Simulation summary

compound & space group & system & theory & theoretical band gap [eV] & experiment \\
\hline
tetragonal ZrGeO4 & P-4m2 & - & GW (G0W0 from LDA) & 2.23 & - \\
rhombohedral InGaO3 & R3c & - & DFT-HSE06 & 3.40 & InGaO3 (β-Ga2O3 type, C2/m): band gap = 3.3 eV (approximate) \\
trigonal ordered Mg0.5Zn0.5O & P3m1 & -0.75% isotropic strain within the (11-20) plane & PBEsol+D3 & 1.85 & Mg0.5Zn0.5O (alloy, P63mc): band gap = 4.5 eV (film) \\
fluorite-type LuH2 & - & -0.5% isotropic strain within the (111) plane & DFT-PBE & 0.00 & unstrained LuH2 (Fm-3m): band gap = 0 eV (a metal, no gap) \\
ε-MoO3 & - & - & DFT (LDA) & 1.28 & MoO3 (Pnma): band gap = 2.9 eV (direct) \\
trigonal ordered Mg0.25Cd0.375Zn0.375O & P3m1 & +2.4% [0001] uniaxial strain, lateral dimensions fixed & DFT-PBE & 0.35 & - \\
tetragonal Mg3PdCu8 & P-4m2 & - & revPBE & 0.00 & - \\
trigonal ordered WSe1.75Te0.25 & P3m1 & (0001) in-plane biaxial strain of -4.5%, no out-of-plane cell relaxation & PBE0@PBE & 1.59 & - \\
rhombohedral ScInGa2O6 & R3 & - & DFT-r2SCAN & 3.48 & - \\
monoclinic ordered Zr0.5Ti0.5Ge2O6 & C2 & sheared by +3.6% between the [001] and [010] axes & DFT-PBE & 3.26 & - \\
cubic V6GaSi & Pm-3 & -3% isotropic strain within the (001) plane & DFT-PBEsol & 0.00 & - \\
monoclinic BiSbS3 & C2 & +3.6% isotropic strain within the (100) plane & DFT (LDA) & 1.05 & - \\